{"formula": "Ir2Pd", "sg": "I4/mmm", "case": "(100) surface, 4.1 Å film", "xc": "GGA-PBE", "density of states within about 0.2 eV of the Fermi level [states/eV per atom]": 1.854}
{"formula": "ordered GaP0.2As0.4Sb0.4", "sg": "R3m", "case": "(11-20) surface plane, t_film = 8.2 Å", "xc": "GGA-PBEsol", "surface energy [J/m²]": 0.6}
{"formula": "zinc-blende AlSb", "measured": "band gap = 1.6 eV", "xc": "HSE06@PBE", "theoretical band gap [eV]": 1.8}
{"formula": "PdAuSn2", "sg": "P-3m1", "case": "(11-20) surface plane, t_film = 8.3 Å", "xc": "LDA", "work function [eV]": 4.8}
{"formula": "FeSe", "sg": "P6_3/mmc", "case": "As substitutional on Se, 25% As-doped", "xc": "GGA-PBE", "density of states within about 0.4 eV of the Fermi level [states/eV per atom]": 1.122, "spin polarisation near the Fermi level [%]": -42.17, "net spin moment of the cell [μB]": 8.658, "largest spin moment on one atom [μB]": 2.370}
{"formula": "LaScSi", "sg": "I4/mmm", "case": "(100) surface plane, t_film = 6.5 Å", "xc": "GGA-PBE", "density of states within about 0.2 eV of the Fermi level [states/eV per atom]": 1.571}
{"formula": "ZnSiN2", "sg": "R3m", "case": "(11-20) surface, 9.2 Å film", "xc": "AM05", "electron affinity [eV]": 4.2}
{"formula": "Y3In3Ga2N8", "sg": "Cm", "xc": "LDA", "volume [Å³ per atom]": 12}
{"formula": "LiBiSeTe", "sg": "Pmn2_1", "case": "(100) surface plane, t_film = 4.5 Å", "xc": "optB88-vdW", "remark": "doubtful: it includes the strain energy of another functional's geometry", "surface energy [J/m²]": 0.3}
{"formula": "NaLi2H3", "sg": "P-3m1", "case": "(10-10) surface plane, t_film = 7.9 Å", "xc": "LDA", "theoretical band gap [eV]": 2.3}
{"formula": "FeO", "sg": "P42/mmc", "case": "(101) surface, 9.7 Å film", "xc": "GGA-PBEsol", "remark": "not the ground state", "density of states within about 0.2 eV of the Fermi level [states/eV per atom]": 0.768, "spin polarisation near the Fermi level [%]": -79.20, "largest spin moment on one atom [μB]": 3.113}
{"formula": "MoNiP2", "sg": "P-3m1", "case": "neutral vacant P site, +0.8% biaxial strain in the (0001) plane of the ordered structure, 36-atom supercell, referenced to the pure elements", "xc": "SevenNet-l3i5 (machine-learned potential)", "formation energy [eV]": 0.8}